Experimentally, Bi2O3 (β, tetragonal, P-421c) has a band gap of 2.58 eV. Calculations on orthorhombic bismuth(III) oxide (Fdd2, #43) with r2SCAN meta-GGA yield a calculated smallest direct gap of 2.343 eV. Calculations on tetragonal In5AlP6 (indium aluminum phosphide) (P-4m2, #115) (uniaxial strain ∥ [001]: +2.4%, transverse dimensions constant) with HSE06@PBE yield a calculated smallest direct gap of 1.230 eV. When SrTiO3 (Pm-3m) is measured, the smallest direct gap is 3.75 eV (cubic perovskite, Γ-Γ). Calculations on cubic STO with AM05 yield a calculated smallest direct gap of 2.142 eV. Experimentally, unstrained GaN (P63mc) has a band gap of 3.4 eV (bulk). Calculations on wurtzite GaN (P63mc) (+1% biaxial strain in the (0001) plane, other dimensions held) with DFT (PBE) yield a calculated smallest direct gap of 1.847 eV. Experimentally, unstrained CaS (NaCl structure, Fm-3m) has a smallest direct gap of 5.34 eV (2 K, at X). With HSE06@PBE, we obtain for CaS (Fm-3m) (on the lattice of CaSe) a calculated smallest direct gap of 4.591 eV. With HSE06 hybrid DFT, we obtain for LaSnAlTiO6 (F-43m) (-3.6% uniaxial strain along [001], other dimensions held) a calculated smallest direct gap of 2.910 eV. Calculations on trigonal ScAl4BN6 (P3m1, #156) (at 4.5 GPa) with DFT (PBE) yield a calculated smallest direct gap of 2.422 eV. Measurements on YTaO4 (C2/c) find a band gap of 5.0 eV (transmittance). With HSE06@PBE, we obtain for tetragonal yttrium tantalate (P-4m2, #115) a calculated smallest direct gap of 4.769 eV. With r2SCAN meta-GGA, we obtain for orthorhombic Hf2ZrTiO8 (hafnium zirconium titanium oxide) (Pmm2, #25) (+2% biaxial strain parallel to (001)) a calculated smallest direct gap of 3.894 eV. Measurements on CsCl (Pm-3m) find a band gap of 8.3 eV. With GW (G0W0 from LDA), we obtain for alpha-cesium chloride (Pm-3m, #221) a calculated smallest direct gap of 7.856 eV. With HSE03, we obtain for AlB3N2P2 (P-6m2) a calculated smallest direct gap of 0.958 eV. Calculations on ScAgZr2O6 (I-42m) (on the lattice of ScAgTi2O6) with DFT (PBE) yield a calculated smallest direct gap of 2.779 eV. Calculations on tetragonal GeSc2Te4 (I-4m2, #119) with DFT (PBE) yield a calculated smallest direct gap of 0.241 eV. With DFT (PBEsol), we obtain for tetragonal CsSnClIBr (P4/mmm, #123) (uniaxial strain ∥ [100]: -1.2%) (remark: doubtful: the gap is so narrow that the bands may be crossed or inverted) a calculated smallest direct gap of 0.089 eV. With HSEsol, we obtain for tetragonal lithium orthoantimonate (I4/mmm, #139) a calculated smallest direct gap of 3.919 eV. With mBJ, we obtain for tetragonal GePbO2 (P4mm, #99) (at 3 GPa) a calculated smallest direct gap of 2.341 eV. Calculations on trigonal Cd3Zn3SSe5 (P3m1, #156) with HSEsol yield a calculated smallest direct gap of 1.507 eV. Calculations on rhombohedral BaHfO2F2 (R3m, #160) (at 3 GPa) with HSE06@PBE yield a calculated smallest direct gap of 6.459 eV. With r2SCAN meta-GGA, we obtain for orthorhombic CaTi2O5 (calcium titanium oxide) (Pmmn, #59) a calculated smallest direct gap of 3.438 eV. With DFT-LDA, we obtain for diaspore (HAlO2) (Pnma) a calculated smallest direct gap of 5.423 eV. Measurements on unstrained WSe2 (2H, P63/mmc) find a smallest direct gap of 1.71 eV (77 K, A exciton transition energy, exciton binding not added). With rVV10, we obtain for rhombohedral tungsten diselenide (R3m, #160) (lattice fixed to that of WS2) a calculated smallest direct gap of 1.592 eV. With HSE06@PBE, we obtain for tetragonal Ba2ZrHfO6 (barium zirconium hafnium oxide) (P4/mmm, #123) a calculated smallest direct gap of 5.343 eV. With HSEsol, we obtain for cubic PbZrO3 (Pm-3m) a calculated smallest direct gap of 3.368 eV. As measured, CeRu4P12 (filled skutterudite, Im-3) at ambient pressure has a band gap of 0.08 eV (NMR). Calculations on skutterudite CeRu4P12 (at 4 GPa) with DFT (PBE) (remark: doubtful: the gap is so narrow that the bands may be crossed or inverted) yield a calculated smallest direct gap of 0.733 eV.